Simulation summary

When Ca2Ag2Al (Immm) is calculated with DFT (LDA), the calculated bandgap energy is 0.0 eV.

We ran DFT-PBEsol on Y2HfNbSi2 (#115) and found that its calculated bandgap energy is 0.0 eV.

When ordered Cd0.75Zn0.25S0.25Te0.75 (#160) (+3% biaxial strain in (11-20), no Poisson relaxation) is calculated with DFT-HSE06, the calculated bandgap energy is 0.9 eV.

We ran DFT-HSE06 on PdBi2 (#205) and found that its calculated bandgap energy is 0.0 eV. In the lab, PdBi2 (C2/m) shows a band gap of 0 eV (a metal, no gap).

We ran DFT-HSE06 on perovskite potassium metatantalate and found that its calculated bandgap energy is 3.5 eV. As measured, it has a band gap of 3.62 eV (perovskite, cubic, 286 K, second of two analyses, Faraday effect).

When aluminum orthoniobate (AlNbO4) (#119) is calculated with LDA (VWN), the calculated bandgap energy is 1.8 eV.

When SrCu2SiSe4 (#121) is calculated with HISS, the calculated bandgap energy is 2.3 eV.

We ran DFT (LDA) on La2CoSn (#160) ((11-20) plane strained biaxially by -1.6%) and found that its calculated bandgap energy is 0.0 eV.